Computed values

compound, symmetry, system, theory, result, measured
CoRuNi₂Ge₄, "Pm, No. 6", -1.2% [010] uniaxial strain, PBEsol, longest distance from Co to its first shell of neighbours 2.570 Å; mean transverse strain 0.430 %, -
GeSiO₄, "Cmmm, No. 65", -, HSE06, calculated smallest direct gap 4.598 eV, -
SiGe, "P3m1, No. 156", -, Tersoff (force field), shear modulus (Hill average) 55.83 GPa; Young's modulus (Hill average) 137.8 GPa; elastic constant C11 165.7 GPa; elastic constant C12 53.27 GPa; elastic constant C13 40.31 GPa; elastic constant C33 176.7 GPa, -
rhombohedral Al₄C₃, -, -1.2% [11̄00] uniaxial strain, MACE-MPA-0 (machine-learned potential), volume 11.6 Å³ per atom, unstrained Al4C3 (R-3m): volume 11.42 Å³/atom (diffraction)